DFT results

According to DFT-PBEsol, tetragonal SrCoGa (P4/nmm, #129) has an elastic stiffness coefficient c<sub>33</sub> of 24.92 GPa, an elastic stiffness coefficient c<sub>44</sub> of 21.99 GPa, a polarization-averaged intraband plasma energy of 1.802 eV, an unscreened plasma energy in the basal plane of 1.603 eV, a free-carrier plasma energy in the c direction of 2.143 eV and a direction-averaged ρλ of 45.01 10⁻¹⁶ Ω m².
At the DFT-PBEsol level, trigonal LiInS<sub>2</sub> (lithium indium sulfide) (P3m1, #156) shows an elastic stiffness coefficient c<sub>33</sub> of 83.08 GPa, an elastic stiffness coefficient c<sub>44</sub> of 5.15 GPa, a Poisson's ratio from the Hill-averaged bulk and shear moduli of 0.365 and a hole conductivity effective mass (directional harmonic mean) of 0.647 m_0.
According to DFT-PBEsol, TiMo2AlC2 (P63/mmc) has an elastic stiffness coefficient c<sub>33</sub> of 391.4 GPa, an elastic stiffness coefficient c<sub>44</sub> of 163.4 GPa, a Poisson's ratio from the Hill-averaged bulk and shear moduli of 0.248, a polycrystalline longitudinal sound velocity of 7.905 km s⁻¹, a transverse sound velocity v<sub>t</sub> of the polycrystalline aggregate of 4.574 km s⁻¹ and a θ<sub>D</sub> from the mean sound velocity of 662.5 K.
According to DFT-PBEsol, rhombohedral LuSc<sub>3</sub>O<sub>6</sub> (R-3, #148) has an elastic stiffness coefficient c<sub>33</sub> of 203.2 GPa, an elastic stiffness coefficient c<sub>44</sub> of 63.41 GPa, a Poisson's ratio from the Hill-averaged bulk and shear moduli of 0.268, a polycrystalline longitudinal sound velocity of 6.952 km s⁻¹, a transverse sound velocity v<sub>t</sub> of the polycrystalline aggregate of 3.911 km s⁻¹ and a θ<sub>D</sub> from the mean sound velocity of 554.1 K.
At the DFT-PBEsol level, TaTiSi2P2 (P4mm) shows an elastic stiffness coefficient c<sub>33</sub> of 379.2 GPa, an elastic stiffness coefficient c<sub>44</sub> of 45.01 GPa, a polarization-averaged intraband plasma energy of 3.722 eV, an unscreened plasma energy in the basal plane of 4.324 eV, a free-carrier plasma energy in the c direction of 2.044 eV and a direction-averaged ρλ of 20.47 10⁻¹⁶ Ω m².
According to DFT-PBEsol, rhombohedral yttrium rhodium fluoride YRhF6 (R-3) has an elastic stiffness coefficient c<sub>33</sub> of 48.39 GPa, an elastic stiffness coefficient c<sub>44</sub> of 31.77 GPa, a polycrystalline longitudinal sound velocity of 2.928 km s⁻¹, a transverse sound velocity v<sub>t</sub> of the polycrystalline aggregate of 2.131 km s⁻¹ and a θ<sub>D</sub> from the mean sound velocity of 274.1 K.
At the DFT (LDA) level, tetragonal K<sub>2</sub>Li<sub>2</sub>SeTe (P4mm, #99) shows an elastic stiffness coefficient c<sub>33</sub> of 41.58 GPa, an elastic stiffness coefficient c<sub>44</sub> of 12.87 GPa, a Poisson's ratio from the Hill-averaged bulk and shear moduli of 0.256, a polycrystalline longitudinal sound velocity of 3.807 km s⁻¹, a transverse sound velocity v<sub>t</sub> of the polycrystalline aggregate of 2.180 km s⁻¹ and a θ<sub>D</sub> from the mean sound velocity of 246.9 K.
According to DFT-PBEsol, WV3C4 (P-6m2) has an elastic stiffness coefficient c<sub>33</sub> of 794.4 GPa, an elastic stiffness coefficient c<sub>44</sub> of 143.7 GPa, a Poisson's ratio from the Hill-averaged bulk and shear moduli of 0.274, a polycrystalline longitudinal sound velocity of 8.018 km s⁻¹, a transverse sound velocity v<sub>t</sub> of the polycrystalline aggregate of 4.473 km s⁻¹ and a θ<sub>D</sub> from the mean sound velocity of 703.7 K.
At the GAM level, tetragonal NaAlS<sub>2</sub> (P-4m2, #115) shows an elastic stiffness coefficient c<sub>33</sub> of 76.86 GPa, an elastic stiffness coefficient c<sub>44</sub> of 6.26 GPa, a Poisson's ratio from the Hill-averaged bulk and shear moduli of 0.364, a polycrystalline longitudinal sound velocity of 5.564 km s⁻¹, a transverse sound velocity v<sub>t</sub> of the polycrystalline aggregate of 2.573 km s⁻¹ and a θ<sub>D</sub> from the mean sound velocity of 303.0 K.
At the DFT-r2SCAN level, hexagonal BeO (beryllia) (P6<sub>3</sub>/m, #176) shows an elastic stiffness coefficient c<sub>33</sub> of 376.5 GPa, an elastic stiffness coefficient c<sub>44</sub> of 108.8 GPa, a Poisson's ratio from the Hill-averaged bulk and shear moduli of 0.254, a polycrystalline longitudinal sound velocity of 11.16 km s⁻¹, a transverse sound velocity v<sub>t</sub> of the polycrystalline aggregate of 6.409 km s⁻¹ and a θ<sub>D</sub> from the mean sound velocity of 1055 K. As measured, BeO (P63mc) has a Poisson's ratio of 0.25 (ceramic), a longitudinal speed of sound of 12.16 km/s (298 K) and a Debye temperature of 1173 K. As measured, BeO (wurtzite, P63mc) has a transverse speed of sound of 7.279 km/s (298 K, Hill average from single-crystal constants, ultrasonic pulse).
According to DFT-HSE06, V3SnC2 (P63/mmc) has an elastic stiffness coefficient c<sub>33</sub> of 351.3 GPa, an elastic stiffness coefficient c<sub>44</sub> of 72.10 GPa, a Poisson's ratio from the Hill-averaged bulk and shear moduli of 0.300, a polycrystalline longitudinal sound velocity of 6.798 km s⁻¹, a transverse sound velocity v<sub>t</sub> of the polycrystalline aggregate of 3.634 km s⁻¹ and a θ<sub>D</sub> from the mean sound velocity of 534.8 K.
According to DFT-PBEsol, tetragonal Rh<sub>2</sub>CuInB (P4/mmm, #123) has an elastic stiffness coefficient c<sub>33</sub> of 326.2 GPa, an elastic stiffness coefficient c<sub>44</sub> of 31.79 GPa, a polarization-averaged intraband plasma energy of 4.516 eV, an unscreened plasma energy in the basal plane of 3.833 eV, a free-carrier plasma energy in the c direction of 5.638 eV and a direction-averaged ρλ of 15.85 10⁻¹⁶ Ω m².
At the DFT-HSE06 level, tetragonal RuRh<sub>4</sub>Al<sub>5</sub> (P4/mmm, #123) shows an elastic stiffness coefficient c<sub>33</sub> of 411.1 GPa, an elastic stiffness coefficient c<sub>44</sub> of 120.2 GPa, a Poisson's ratio from the Hill-averaged bulk and shear moduli of 0.255, a polycrystalline longitudinal sound velocity of 6.886 km s⁻¹, a transverse sound velocity v<sub>t</sub> of the polycrystalline aggregate of 3.948 km s⁻¹ and a θ<sub>D</sub> from the mean sound velocity of 554.2 K.
According to rVV10, trigonal TaMoCSe<sub>2</sub> (P3m1, #156) has an elastic stiffness coefficient c<sub>33</sub> of 74.15 GPa, an elastic stiffness coefficient c<sub>44</sub> of 20.10 GPa and a Poisson's ratio from the Hill-averaged bulk and shear moduli of 0.256.
According to DFT-PBEsol, YAu2Ga3 (P6/mmm) has an elastic stiffness coefficient c<sub>33</sub> of 170.1 GPa, an elastic stiffness coefficient c<sub>44</sub> of 21.05 GPa, a polarization-averaged intraband plasma energy of 6.041 eV, an unscreened plasma energy in the basal plane of 5.983 eV, a free-carrier plasma energy in the c direction of 6.155 eV and a direction-averaged ρλ of 13.16 10⁻¹⁶ Ω m².
At the DFT-PBEsol level, tetragonal Li<sub>2</sub>ZnGeTe<sub>4</sub> (I-42m, #121) shows an elastic stiffness coefficient c<sub>33</sub> of 39.62 GPa, an elastic stiffness coefficient c<sub>44</sub> of 8.54 GPa, a Poisson's ratio from the Hill-averaged bulk and shear moduli of 0.344, a polycrystalline longitudinal sound velocity of 3.077 km s⁻¹, a transverse sound velocity v<sub>t</sub> of the polycrystalline aggregate of 1.500 km s⁻¹ and a θ<sub>D</sub> from the mean sound velocity of 163.9 K.
According to vdW-DF2, trigonal Co<sub>2</sub>AlGe<sub>2</sub> (P-3m1, #164) has an elastic stiffness coefficient c<sub>33</sub> of 217.7 GPa, an elastic stiffness coefficient c<sub>44</sub> of 43.07 GPa, a Poisson's ratio from the Hill-averaged bulk and shear moduli of 0.310, a polycrystalline longitudinal sound velocity of 5.007 km s⁻¹, a transverse sound velocity v<sub>t</sub> of the polycrystalline aggregate of 2.628 km s⁻¹ and a θ<sub>D</sub> from the mean sound velocity of 355.2 K.
According to DFT-PBEsol, Al2Se5 (I4/m) has an elastic stiffness coefficient c<sub>33</sub> of 100.3 GPa, an elastic stiffness coefficient c<sub>44</sub> of 20.00 GPa, a Poisson's ratio from the Hill-averaged bulk and shear moduli of 0.159, a polycrystalline longitudinal sound velocity of 3.624 km s⁻¹, a transverse sound velocity v<sub>t</sub> of the polycrystalline aggregate of 2.307 km s⁻¹ and a θ<sub>D</sub> from the mean sound velocity of 263.0 K.
At the DFT-PBEsol level, WZnAl2 (I4/mmm) shows an elastic stiffness coefficient c<sub>33</sub> of 346.8 GPa, an elastic stiffness coefficient c<sub>44</sub> of 113.1 GPa, a Poisson's ratio from the Hill-averaged bulk and shear moduli of 0.213, a polycrystalline longitudinal sound velocity of 6.043 km s⁻¹, a transverse sound velocity v<sub>t</sub> of the polycrystalline aggregate of 3.648 km s⁻¹ and a θ<sub>D</sub> from the mean sound velocity of 492.5 K.
At the DFT-PBEsol level, hexagonal ZrIrGe (P-62m, #189) shows an elastic stiffness coefficient c<sub>33</sub> of 325.0 GPa, an elastic stiffness coefficient c<sub>44</sub> of 101.4 GPa, a Poisson's ratio from the Hill-averaged bulk and shear moduli of 0.292, a polycrystalline longitudinal sound velocity of 5.370 km s⁻¹, a transverse sound velocity v<sub>t</sub> of the polycrystalline aggregate of 2.910 km s⁻¹ and a θ<sub>D</sub> from the mean sound velocity of 380.6 K. In the lab, ZrIrGe (Pnma) shows a Debye temperature of 374 K (polycrystal, calorimetric, T^3 term of low-temperature specific heat).
At the DFT-PBEsol level, Ta4Nb2C3 (P3m1) shows an elastic stiffness coefficient c<sub>33</sub> of 496.1 GPa, an elastic stiffness coefficient c<sub>44</sub> of 119.2 GPa, a Poisson's ratio from the Hill-averaged bulk and shear moduli of 0.276, a polycrystalline longitudinal sound velocity of 5.890 km s⁻¹, a transverse sound velocity v<sub>t</sub> of the polycrystalline aggregate of 3.279 km s⁻¹ and a θ<sub>D</sub> from the mean sound velocity of 454.5 K.
According to r²SCAN+rVV10, trigonal Ti<sub>2</sub>PtS<sub>2</sub>Se<sub>4</sub> (P3m1, #156) has an elastic stiffness coefficient c<sub>33</sub> of 32.40 GPa, an elastic stiffness coefficient c<sub>44</sub> of 14.56 GPa and a Poisson's ratio from the Hill-averaged bulk and shear moduli of 0.227.
At the DFT-PBEsol level, trigonal Au<sub>4</sub>Ge<sub>4</sub>Bi<sub>3</sub>Sb (P3m1, #156) shows an elastic stiffness coefficient c<sub>33</sub> of 86.29 GPa, an elastic stiffness coefficient c<sub>44</sub> of 32.80 GPa, a maximum zone-centre phonon frequency ω<sub>max</sub> of the modelled cell of 159.9 cm-1, a Poisson's ratio from the Hill-averaged bulk and shear moduli of 0.399, a polycrystalline longitudinal sound velocity of 2.773 km s⁻¹ and a transverse sound velocity v<sub>t</sub> of the polycrystalline aggregate of 1.139 km s⁻¹.
At the DFT-HSE06 level, trigonal CaSWO<sub>6</sub> (P3, #143) shows an elastic stiffness coefficient c<sub>33</sub> of 64.77 GPa, an elastic stiffness coefficient c<sub>44</sub> of 24.52 GPa, a Poisson's ratio from the Hill-averaged bulk and shear moduli of 0.301, a polycrystalline longitudinal sound velocity of 4.283 km s⁻¹, a transverse sound velocity v<sub>t</sub> of the polycrystalline aggregate of 2.285 km s⁻¹ and a θ<sub>D</sub> from the mean sound velocity of 317.2 K.
According to DFT-PBEsol, tetragonal ZnPtNi<sub>2</sub>N (P4/mmm, #123) has an elastic stiffness coefficient c<sub>33</sub> of 231.5 GPa, an elastic stiffness coefficient c<sub>44</sub> of 46.68 GPa, a maximum zone-centre phonon frequency ω<sub>max</sub> of the modelled cell of 603.1 cm-1, a Poisson's ratio from the Hill-averaged bulk and shear moduli of 0.361, a polycrystalline longitudinal sound velocity of 5.079 km s⁻¹ and a transverse sound velocity v<sub>t</sub> of the polycrystalline aggregate of 2.367 km s⁻¹.
At the DFT-PBEsol level, Zr3CN2 (P-62m) shows an elastic stiffness coefficient c<sub>33</sub> of 606.0 GPa, an elastic stiffness coefficient c<sub>44</sub> of 37.11 GPa, a polarization-averaged intraband plasma energy of 4.216 eV, an unscreened plasma energy in the basal plane of 3.612 eV, a free-carrier plasma energy in the c direction of 5.218 eV and a direction-averaged ρλ of 11.02 10⁻¹⁶ Ω m².
At the DFT-PBEsol level, rhombohedral InAl<sub>3</sub>NSb<sub>3</sub> (R3m, #160) shows an elastic stiffness coefficient c<sub>33</sub> of 114.4 GPa, an elastic stiffness coefficient c<sub>44</sub> of 21.70 GPa, a Poisson's ratio from the Hill-averaged bulk and shear moduli of 0.328, a polycrystalline longitudinal sound velocity of 4.331 km s⁻¹, a transverse sound velocity v<sub>t</sub> of the polycrystalline aggregate of 2.190 km s⁻¹ and a θ<sub>D</sub> from the mean sound velocity of 248.7 K.
At the DFT-PBEsol level, rhombohedral Mg<sub>2</sub>SiGeSe<sub>6</sub> (R3, #146) shows an elastic stiffness coefficient c<sub>33</sub> of 97.58 GPa, an elastic stiffness coefficient c<sub>44</sub> of 22.58 GPa, a Poisson's ratio from the Hill-averaged bulk and shear moduli of 0.317, a polycrystalline longitudinal sound velocity of 4.557 km s⁻¹, a transverse sound velocity v<sub>t</sub> of the polycrystalline aggregate of 2.360 km s⁻¹ and a θ<sub>D</sub> from the mean sound velocity of 282.5 K.
At the DFT-HSE06 level, rhombohedral Ti<sub>6</sub>CSb (R-3, #148) shows an elastic stiffness coefficient c<sub>33</sub> of 257.8 GPa, an elastic stiffness coefficient c<sub>44</sub> of 83.73 GPa, a Poisson's ratio from the Hill-averaged bulk and shear moduli of 0.245, a polycrystalline longitudinal sound velocity of 6.873 km s⁻¹, a transverse sound velocity v<sub>t</sub> of the polycrystalline aggregate of 3.992 km s⁻¹ and a θ<sub>D</sub> from the mean sound velocity of 523.0 K.
At the DFT-PBEsol level, trigonal Nb<sub>4</sub>CP<sub>2</sub>N (P-3m1, #164) shows an elastic stiffness coefficient c<sub>33</sub> of 389.2 GPa, an elastic stiffness coefficient c<sub>44</sub> of 185.5 GPa, a Poisson's ratio from the Hill-averaged bulk and shear moduli of 0.272, a polycrystalline longitudinal sound velocity of 7.569 km s⁻¹, a transverse sound velocity v<sub>t</sub> of the polycrystalline aggregate of 4.237 km s⁻¹ and a θ<sub>D</sub> from the mean sound velocity of 593.8 K.
At the DFT-PBEsol level, tetragonal Au<sub>2</sub>CuSbS<sub>4</sub> (I-42m, #121) shows an elastic stiffness coefficient c<sub>33</sub> of 90.31 GPa, an elastic stiffness coefficient c<sub>44</sub> of 14.97 GPa, a Poisson's ratio from the Hill-averaged bulk and shear moduli of 0.438, a polycrystalline longitudinal sound velocity of 3.675 km s⁻¹, a transverse sound velocity v<sub>t</sub> of the polycrystalline aggregate of 1.223 km s⁻¹ and a θ<sub>D</sub> from the mean sound velocity of 148.8 K.
At the DFT-PBEsol level, tetragonal CaTlN (P4/nmm, #129) shows an elastic stiffness coefficient c<sub>33</sub> of 111.2 GPa, an elastic stiffness coefficient c<sub>44</sub> of 43.62 GPa, a Poisson's ratio from the Hill-averaged bulk and shear moduli of 0.261, a polycrystalline longitudinal sound velocity of 3.905 km s⁻¹, a transverse sound velocity v<sub>t</sub> of the polycrystalline aggregate of 2.220 km s⁻¹ and a θ<sub>D</sub> from the mean sound velocity of 276.4 K.